- pyrite-type ruthenium oxide: revPBE E_f -0.77 eV atom⁻¹; vs observed: RuO2 (P42/mnm): formation enthalpy = -72.8 kcal/mol, or -1.05 eV/atom (298 K)
- Tm-In compound TmIn₃ (Pm3̄m, cubic): LAK E_f -0.41 eV atom⁻¹
- C15 GdFe2 (Fd-3m): vdW-DF2 E_f -0.11 eV atom⁻¹; vs observed: formation enthalpy = -35 kJ/mol, or -0.12 eV per atom (at 298 K, by solution calorimetry)
- fluorite-type lanthanum dihydride (Fm3̄m, cubic): HSE E_f -0.74 eV atom⁻¹; vs observed: formation enthalpy = -208 kJ/mol (roughly)
- Ni₂SiO₄ (nickel(II) orthosilicate) (Fd3̄m, cubic): vdW-DF-cx E_f -1.59 eV atom⁻¹; vs observed: formation enthalpy = -1390 kJ/mol (powder, 298.15 K)
- cubic perovskite potassium niobium oxide: LAK E_f -2.82 eV atom⁻¹; vs observed: KNbO3 (orthorhombic perovskite, Amm2): formation enthalpy = -1336 kJ/mol (powder, 298 K, oxide melt solution calorimetry with thermochemical cycle)
- AgBiP₂S₆ (P1̄, triclinic): GGA-PBE (remark: it relaxed far from the starting structure) E_f -0.27 eV atom⁻¹
- RbClO₃ (rubidium chlorate) (R3m, rhombohedral): revTPSS E_f -0.67 eV atom⁻¹; vs observed: formation enthalpy = -392.4 kJ/mol (298 K)
- hexagonal Laves phase LaOs₂: r²SCAN E_f -0.07 eV atom⁻¹
- antifluorite lithia: RPBE E_f -1.71 eV atom⁻¹; vs observed: formation enthalpy = -2.066 eV/atom (cubic, 298.15 K)
- t-sodium thiophosphate: MS2 E_f -1.00 eV atom⁻¹
- rocksalt potassium iodide: r2SCAN-L E_f -1.64 eV atom⁻¹; vs observed: formation enthalpy = -327.9 kJ/mol (298 K)
- orthorhombic dicalcium germanide: r²SCAN E_f -0.73 eV atom⁻¹
- Th3P4-type La₃S₄: r²SCAN E_f -2.47 eV atom⁻¹; vs observed: formation enthalpy = -401 kcal/mol, or -2.48 eV/atom (298 K)
- orthorhombic calcium silicon nitride: revPBE+D3 E_f -1.36 eV atom⁻¹
- BGO (BGO): r2SCAN, corrected for spin-orbit coupling E_f -1.50 eV atom⁻¹
- rock-salt BaSe (Fm-3m): r²SCAN E_f -2.36 eV atom⁻¹; vs observed: formation enthalpy = -89 kcal/mol (298.15 K)
- rutile-type osmium dioxide: r2SCAN+D4 E_f -1.07 eV atom⁻¹; vs observed: formation enthalpy = -294.7 kJ/mol (298 K, Kubaschewski thermochemical tables)
- MnGeP₂ (manganese germanium diphosphide) (I4̄2d, tetragonal): DFT-LDA E_f 0.03 eV atom⁻¹
- Li2Mo2O5(SeO3)2 (Pmn21): HSE E_f -1.59 eV atom⁻¹
- monoclinic indium niobate: r2SCAN+rVV10 E_f -2.56 eV atom⁻¹
- aragonite CaCO3 (Pnma): GGA-PBEsol E_f -2.34 eV atom⁻¹; vs observed: formation enthalpy = -288.4 kcal/mol (aragonite, 298 K)
- BiSeI (Pnma): HSE (remark: it relaxed far from the starting structure) E_f -0.46 eV atom⁻¹; vs observed: formation enthalpy = -27.2 kcal/mol (vapour pressure measurement)
- iron aluminum silicide Fe₃Al₂Si₄ (Cmcm, orthorhombic): r²SCAN E_f -0.25 eV atom⁻¹
- C15 LuRh₂ (Fd3̄m, cubic): vdW-DF3-opt2 E_f -0.73 eV atom⁻¹
- B33 ZrPd: r2SCAN+D4 E_f -0.67 eV atom⁻¹; vs observed: ZrPd (Cm): formation enthalpy = -122.6 kJ/mol (high-temperature mixing calorimetry at 1400 K)
- gallium tin sulfide Ga₄SnS₇ (Pc, monoclinic): r2SCANh E_f -0.80 eV atom⁻¹
- Na₂Ti₃O₇ (sodium trititanate) (P2₁/m, monoclinic): PBE0 E_f -2.91 eV atom⁻¹; vs observed: formation enthalpy = -3481.9 kJ/mol, or -3.0073 eV/atom (monoclinic, 298 K)
- PbO (lead monoxide) (P4/nmm, tetragonal): B3LYP (remark: it relaxed far from the starting structure) E_f -1.22 eV atom⁻¹; vs observed: formation enthalpy = -219 kJ/mol, or -1.13 eV/atom (α, tetragonal)
- sodium indium telluride NaInTe₂ (I4/mcm, tetragonal): r2SCAN, corrected for spin-orbit coupling E_f -0.74 eV atom⁻¹
- cubic Laves phase ScNi₂: PET-OMat (a learned potential that was trained on PBE), at its own relaxed structure and not DFT's E_f -0.52 eV atom⁻¹; vs observed: formation enthalpy = -129 kJ/mol (powder, direct synthesis calorimetry)
- KAg₂SbS₄ (I4̄2m, tetragonal): r²SCAN E_f -0.49 eV atom⁻¹